First-principles data

Q: What does PET-OMat-S (machine-learned potential) give for tetragonal Ca4ZnAl (space group P4/mmm)?
A: The G_H is 17.98 GPa, the Young's modulus (Voigt–Reuss–Hill average) is 43.37 GPa, the C11 is 48.08 GPa, the C12 is 11.09 GPa, the C13 is 17.09 GPa and the C33 is 35.60 GPa.

Q: What does DFT (PBEsol) give for MgO (space group P63/m)?
A: The G_H is 34.38 GPa, the Young's modulus (Voigt–Reuss–Hill average) is 92.11 GPa, the C11 is 127.5 GPa, the C12 is 60.08 GPa and the C13 is 85.33 GPa.
Experiment gives MgO (Fm-3m) a Young's modulus of 332 GPa (298 K, Irtran 5). Experiment gives MgO (rock salt, Fm-3m) a shear modulus of 130.3 GPa (single crystal, 300 K, Brillouin light scattering with XRD).

Q: What does MACE-MPA-0 (machine-learned potential) give for trigonal Ba3CaFe2O9 (space group P-3m1) (remark: not the ground state)?
A: The G_H is 43.89 GPa, the Young's modulus (Voigt–Reuss–Hill average) is 113.1 GPa, the C11 is 159.0 GPa, the C12 is 64.41 GPa, the C13 is 55.01 GPa and the C33 is 138.5 GPa.

Q: What does DFT (PBEsol) give for tetragonal ordered Hg0.5Cd0.25Zn0.25Te (space group I-4)?
A: The G_H is 15.94 GPa, the Young's modulus (Voigt–Reuss–Hill average) is 42.63 GPa, the C11 is 56.30 GPa, the C12 is 37.07 GPa, the C13 is 37.22 GPa and the C33 is 56.56 GPa.

Task: estimate the MACE-MPA-0 (machine-learned potential) result for Mg2ScNi3 (space group P4/mmm).
Answer: G_H 41.11 GPa, Young's modulus (Voigt–Reuss–Hill average) 106.9 GPa, C11 126.5 GPa, C12 78.37 GPa, C13 68.11 GPa and C33 120.0 GPa

Q: What does PET-OMAD-S (machine-learned potential) give for tetragonal Sc4CS3 (space group I4/mmm)?
A: The G_H is 71.62 GPa, the Young's modulus (Voigt–Reuss–Hill average) is 175.2 GPa, the C11 is 266.0 GPa, the C12 is 28.63 GPa, the C13 is 31.41 GPa and the C33 is 234.9 GPa.

Task: estimate the PET-OMat-S (machine-learned potential) result for tetragonal Y3Pd2Ga (space group P4/mmm).
Answer: G_H 33.06 GPa, Young's modulus (Voigt–Reuss–Hill average) 86.89 GPa, C11 118.6 GPa, C12 57.11 GPa, C13 58.27 GPa and C33 116.2 GPa

Q: What does SevenNet-l3i5 (machine-learned potential) give for cubic RbSrIrH6 (space group F-43m)?
A: The G_H is 10.08 GPa, the Young's modulus (Voigt–Reuss–Hill average) is 27.67 GPa, the C11 is 53.46 GPa, the C12 is 27.35 GPa, the C44 is 8.47 GPa and the ν_VRH is 0.372.

Q: What does DFT (PBEsol) give for InPS (space group P21/m)?
A: The G_H is 33.49 GPa, the Young's modulus (Voigt–Reuss–Hill average) is 86.13 GPa, the ν_VRH is 0.286, the longitudinal sound speed in the polycrystalline material is 4.761 km s⁻¹, the S-wave velocity of the polycrystalline material is 2.606 km s⁻¹ and the Θ_D (elastic) is 318.9 K.

Task: estimate the PET-OMat-S (machine-learned potential) result for tetragonal ScNb2Si (space group P4/mmm) (remark: doubtful: the cell is unstable against strain in DFT).
Answer: G_H 51.42 GPa, Young's modulus (Voigt–Reuss–Hill average) 135.9 GPa, C11 180.3 GPa, C12 148.3 GPa, C13 69.61 GPa and C33 213.6 GPa

Q: What does MACE-MPA-0 (machine-learned potential) give for MgZr3O (space group Pm-3m)?
A: The G_H is 59.46 GPa, the Young's modulus (Voigt–Reuss–Hill average) is 152.6 GPa, the C11 is 189.8 GPa, the C12 is 81.18 GPa, the C44 is 63.16 GPa and the ν_VRH is 0.283.

Task: estimate the PET-OMat-S (machine-learned potential) result for Sc5Cr (space group Cmmm) (remark: not the ground state).
Answer: G_H 29.93 GPa, Young's modulus (Voigt–Reuss–Hill average) 75.06 GPa, ν_VRH 0.254, longitudinal sound speed in the polycrystalline material 5.168 km s⁻¹, S-wave velocity of the polycrystalline material 2.968 km s⁻¹ and Θ_D (elastic) 347.4 K

Q: What does DFT (PBEsol) give for Rb2ZrClI3Br2 (space group Cm)?
A: The G_H is 4.76 GPa, the Young's modulus (Voigt–Reuss–Hill average) is 12.27 GPa, the highest Gamma-point phonon wavenumber of the calculated cell is 297.5 cm⁻¹, the ν_VRH is 0.291, the longitudinal sound speed in the polycrystalline material is 1.967 km s⁻¹ and the S-wave velocity of the polycrystalline material is 1.069 km s⁻¹.

Q: What does DFT (PBEsol) give for Cu2CdIn2Se3S2 (space group Cm)?
A: The G_H is 21.96 GPa, the Young's modulus (Voigt–Reuss–Hill average) is 59.16 GPa, the ν_VRH is 0.347, the longitudinal sound speed in the polycrystalline material is 4.143 km s⁻¹, the S-wave velocity of the polycrystalline material is 2.004 km s⁻¹ and the Θ_D (elastic) is 234.5 K.

Q: What does DFT (PBEsol) give for orthorhombic KIn2F7 (space group Cmmm)?
A: The G_H is 25.14 GPa, the Young's modulus (Voigt–Reuss–Hill average) is 67.45 GPa, the ν_VRH is 0.341, the longitudinal sound speed in the polycrystalline material is 4.856 km s⁻¹ and the S-wave velocity of the polycrystalline material is 2.384 km s⁻¹.

Task: estimate the MACE-MPA-0 (machine-learned potential) result for rhombohedral ordered InP0.5Sb0.5 (space group R3m).
Answer: G_H 18.27 GPa, Young's modulus (Voigt–Reuss–Hill average) 48.64 GPa, C11 80.55 GPa, C12 36.45 GPa, C13 30.98 GPa and C33 74.40 GPa

Task: estimate the DFT (PBEsol) result for tetragonal ordered AgIn0.5Ga0.5Te2 (space group I-42m).
Answer: G_H 15.38 GPa, Young's modulus (Voigt–Reuss–Hill average) 41.58 GPa, C11 59.06 GPa, C12 40.27 GPa, C13 40.65 GPa and C33 60.41 GPa

Q: What does DFT (PBEsol) give for In4AlAs5 (space group R3m)?
A: The G_H is 28.25 GPa, the Young's modulus (Voigt–Reuss–Hill average) is 72.95 GPa, the C11 is 101.2 GPa, the C12 is 39.62 GPa, the C13 is 33.11 GPa and the C33 is 109.5 GPa.

Task: estimate the PET-MAD-S 1.6+D3(BJ) (machine-learned potential) result for monoclinic InSbSTe2 (space group C2/m).
Answer: G_H 15.33 GPa, Young's modulus (Voigt–Reuss–Hill average) 39.38 GPa, highest Gamma-point phonon wavenumber of the calculated cell 240.2 cm⁻¹ and ν_VRH 0.284

Task: estimate the PET-MAD-S 1.6 (machine-learned potential) result for orthorhombic ordered Ag2AuTa0.5Nb0.5Se2S2 (space group Pmm2).
Answer: G_H 13.35 GPa, Young's modulus (Voigt–Reuss–Hill average) 33.88 GPa, highest Gamma-point phonon wavenumber of the calculated cell 396.8 cm⁻¹, energy relative to the composition-weighted average of Ag4Au2TaNbS8 and Ag4Au2TaNbSe8 in their P-4m2 forms -4.017 meV/atom, ν_VRH 0.269 and longitudinal sound speed in the polycrystalline material 2.726 km s⁻¹

Task: estimate the MACE-MPA-0 (machine-learned potential) result for rhombohedral ordered ZnIn0.5Ga1.5O4 (space group R-3m).
Answer: G_H 69.00 GPa, Young's modulus (Voigt–Reuss–Hill average) 180.8 GPa, C11 262.3 GPa, C12 114.9 GPa, C13 97.30 GPa and C33 285.7 GPa

Q: What does PET-OMat-S (machine-learned potential) give for tetragonal Li2Be2PBi (space group P4mm)?
A: The G_H is 19.68 GPa, the Young's modulus (Voigt–Reuss–Hill average) is 52.05 GPa, the C11 is 103.4 GPa, the C12 is 17.70 GPa, the C13 is 29.97 GPa and the C33 is 78.51 GPa.

Q: What does rVV10 give for ZrSn2Se6 (space group P-3m1)?
A: The G_H is 18.15 GPa, the Young's modulus (Voigt–Reuss–Hill average) is 46.33 GPa, the C11 is 97.57 GPa, the C12 is 26.38 GPa and the C13 is 16.42 GPa.

Task: estimate the MACE-MPA-0 (machine-learned potential) result for tetragonal IrCuAl6 (space group P4/mmm).
Answer: G_H 35.43 GPa, Young's modulus (Voigt–Reuss–Hill average) 97.28 GPa, C11 171.0 GPa, C12 109.5 GPa, C13 100.3 GPa and C33 186.9 GPa